Simulation summary

| Crystal | Space group | Case | expt. | Method | Remark | Result |
|---|---|---|---|---|---|---|
| defect stannite zinc gallium selenide | - | - | - | r2SCAN | - | lattice parameter a 5.463 Å; lattice constant c 11.28 Å |
| P4N6O | Pnnm | (010) slab, 10.3 Å thick layer | - | BLYP | - | VBM depth below vacuum 6.31 eV |
| Pd2B | Pnnm | - | - | r2SCAN+SOC | - | near-Fermi-level density of states (DOS, window half-width ≈ 0.2 eV) 0.264 states/eV per atom |
| In7GaSe8 | R3m | freestanding sheet, layer number N = 1 | - | HSE06+D3 | doubtful | VBM depth below vacuum 6.46 eV |
| Fe2Ni7 | P-31m | neutral Ni vacancy (next to 6 Fe and 6 Ni), 27-atom cell | - | r2SCAN+rVV10 | - | near-Fermi-level density of states (DOS, window half-width ≈ 0.4 eV) 0.897 states/eV per atom; spin polarization near EF -64.37 %; net magnetic moment of the simulation cell (spin only) 31.46 μ_B; maximum atom-resolved spin moment 3.053 μ_B |
| VCo2Ga3 | P4/mmm | - | - | PET-OMat-S (machine-learned potential) | - | formation enthalpy -0.22 eV per atom |
| ZrNb5N6 | R32 | neutral Nb vacancy (site 2 of 2), 48-atom cell | - | vdW-DF3-opt1 | - | near-Fermi-level density of states (DOS, window half-width ≈ 0.4 eV) 0.295 states/eV per atom |
| FeAl2 | Fd-3m | neutral Al vacancy defect (v_Al) (12-fold site), supercell size: 24 atoms, chemical potential limit: Al-rich | - | LDA | doubtful: it includes the strain energy of another functional's geometry | defect formation energy 2.43 eV |
| Be2SnSiSbAs3 | P1 | - | - | PET-MAD-S 1.6 (machine-learned potential) | - | polycrystalline transverse sound velocity 3.036 km/s; θD from elastic constants 357.6 K |
| Y4RhAl | F-43m | - | - | optB88-vdW | - | near-Fermi-level density of states (DOS, window half-width ≈ 0.4 eV) 0.864 states/eV per atom |
| SnGe4O9 | C2 | neutral Ge interstitial (Ge_i), supercell size: 28 atoms | - | HSE06 | - | calculated widest DOS gap near the Fermi level EF 1.516 eV; calculated E_gap (HOMO-LUMO) 1.427 eV |
| lanthanum disilicate | C2/m | - | La2Si2O7 (P-1): volume = 13.17 Å³/atom (diffraction) | MACE-MPA-0 (machine-learned potential) | - | atomic volume 15.0 Å3/atom |
| In3GaAl3P7 | Imm2 | neutral interstitial Li (Li_i), 28-atom cell, μi = μi(pure element) | - | PBEsol | doubtful | defect formation energy 0.28 eV |
| Ra2ScPtO6 | Fm-3m | substitutional Ir on the Pt site (Ir_Pt), 1 of 4 replaced | - | r2SCAN | doubtful: the cells may be in different spin or electronic states, so their differences needn't come from the stated change | near-Fermi-level density of states (DOS, window half-width ≈ 0.4 eV) 0.395 states/eV per atom |
| GaAl2PAs2 | Immm | (100) slab, 7.2 Å thick layer | - | r2SCAN | - | near-Fermi-level density of states (DOS, window half-width ≈ 0.2 eV) 0.206 states/eV per atom |
| Ta2WTiC4 | Cmmm | neutral Ti vacancy defect (v_Ti), 32-atom cell, μi = μi(pure element) | - | PBEsol | - | defect formation energy 5.09 eV |
| As2S2O | C2 | - | - | LDA | doubtful | orientationally averaged effective hole mass (harmonic average) 1.662 m₀ |
| CZTSe | I-42m | substitutional As on the Sn site (As_Sn), 1 of 5 replaced | - | r2SCAN | - | lattice parameter a 5.684 Å; lattice constant c 11.39 Å; average distance from the dopant site to its 4 nearest neighbors 2.552 Å; volume change per atom -0.429 % |
| VSe5 | Cmcm | freestanding sheet, 2-layer | - | HSE12s | doubtful: the k-mesh, or the interpolation on it, may be too coarse | near-Fermi-level density of states (DOS, window half-width ≈ 0.2 eV) 0.067 states/eV per atom |
| In2GaPAs2 | P1 | neutral Ga on the In site (Ga_In) (site 2 of 3), 36-atom cell, μi = μi(pure element) | - | r2SCAN | - | defect formation energy -0.03 eV |
| MnFe9CoPt | P4mm | - | - | PBEsol+DMFT | - | largest persistent d-electron local moment in the paramagnet 3.017 μ_B; largest instantaneous d-electron local moment 3.344 μ_B |
| NbMo3Al4 | I4mm | - | - | r2SCAN | - | atomic volume 15.7 Å3/atom |
| Zn3SSeTe | Imm2 | (100) slab, 6.0 Å thick layer | - | HSE06 | - | mean nearest-neighbor separation 2.403 Å; slab thickness d between the centres of the outermost atoms 4.686 Å; closest atom–atom distance 2.314 Å |
| Zr3Cu4Al2 | C2/m | (001) slab, 14.1 Å thick layer | - | r2SCAN | - | mean nearest-neighbor separation 2.524 Å; slab thickness d between the centres of the outermost atoms 11.87 Å; closest atom–atom distance 2.374 Å |